Computed values

Ba2NF (R-3m), at 2 GPa by HSE06 -> theoretical E_gap 1.83 eV
Ca2ScSe3 (Immm) by HSE06 (remark: without LO-TO splitting) -> highest Γ-point phonon frequency 237 1/cm
YZrSnC (P-6m2) by BEEF-vdW -> near-Fermi-level density of states (DOS, window half-width ≈ 0.2 eV) 0.313 states/eV per atom
CsNa2As (Fm-3m) by PBEsol -> reciprocal of the direction-averaged inverse hole effective mass 0.194 m₀, G_VRH 5.11 GPa, E_VRH 14.18 GPa, second-order elastic constant C11 42.17 GPa, second-order elastic constant C12 10.64 GPa
ordered CsSr0.5Ca0.5H3 (Fm-3m) by r2SCAN -> lowest zone-centre optic mode frequency (negative when imaginary) 57.36 1/cm
Rb6Cl2IBr3 (C2) by MACE-MPA-0 (machine-learned potential) -> bulk modulus B 12 GPa
Au2Zn (Cmc21), on the lattice of Au2Al by HISS -> near-Fermi-level density of states (DOS, window half-width ≈ 0.2 eV) 0.283 states/eV per atom
Y4S2TeSeH4 (C2/m), on the lattice of La4S2TeSeH4 by PBEsol -> lowest zone-centre optic mode frequency (negative when imaginary) 78.73 1/cm, one-third of the trace of the high-frequency dielectric tensor 8.786, n∞ (orientational average) 2.964
LaSc2InN (P4/mmm) by r2SCAN -> E_f -1.04 eV/atom
NaLiSrSiO4 (I-4), -3% biaxial strain in the (001) plane by r2SCAN+D4 -> static dielectric constant κ 8.4
monoclinic Cu2SiS3 (Cc), +3.6% uniaxial strain along [001] by PBEsol -> lowest zone-centre optic mode frequency (negative when imaginary) 72.70 1/cm
SiHF3 (Cmc21), at 4.5 GPa by HSE06+BSE -> EB of the lowest-lying direct exciton 2.546 eV, lowest bright exciton energy 7.808 eV, refractive index at 589 nm including excitonic effects 1.511
Ca2LaAl9 (R-3m) by PET-OMat-S (machine-learned potential) -> bulk modulus B 65 GPa
Ta2Si (I4/mcm), +3% biaxial strain in the (001) plane by r2SCAN (remark: without LO-TO splitting) -> highest Γ-point phonon frequency 461 1/cm
Ti2VPd (P4_2/mmc) by r2SCAN -> E_f -0.28 eV/atom
VNiGa (I4mm) by r2SCAN -> near-Fermi-level density of states (DOS, window half-width ≈ 0.2 eV) 0.659 states/eV per atom, mean carrier speed at the Fermi energy 2.883 10⁵ m/s, Drude plasma energy ħω_p averaged over directions 3.953 eV, ωp (basal plane) 3.848 eV, unscreened plasma frequency along c 4.155 eV, direction-averaged ρλ 11.96 10⁻¹⁶ Ω m²
tetradymite-type Bi2Se2Te, +1.2% shear strain between [1-100] and [11-20] by r2SCAN+D3(BJ) -> theoretical E_gap 1.00 eV; vs measured: unstrained Bi2Se2Te (alloy, R-3m): band gap 0.25 eV (ARPES at 10-80 K)
Mg3CdGe8 (R-3m) by PBEsol -> bulk modulus B 55 GPa
CdGa2S4 (P-42m) by PET-MAD-S 1.6 (machine-learned potential) -> V/N 22.7 Å^3/atom; vs measured: CdGa2S4 (I-4): volume 22.37 Å³/atom (diffraction)
ScBi2InO6 (R3) by HLE17 -> theoretical E_gap 3.58 eV
Ta2WO8 (Cm) by PBEsol -> electron band mass 0.93 m₀
CsRbCaCl4 (I4mm), +2.4% biaxial strain in the (001) plane, other dimensions held by HSE06+BSE -> EB of the lowest-lying direct exciton 1.114 eV, lowest bright exciton energy 5.159 eV, refractive index at 589 nm including excitonic effects 1.730
CoSb3 skutterudite, at 0.5 GPa by HSE06 -> V/N 22.6 Å^3/atom; vs measured: CoSb3 (Im-3) at ambient pressure: volume 23.05 Å³/atom (diffraction)
Mg2MnHf3Ir6 (Immm) by HSE06 -> V/N 15.9 Å^3/atom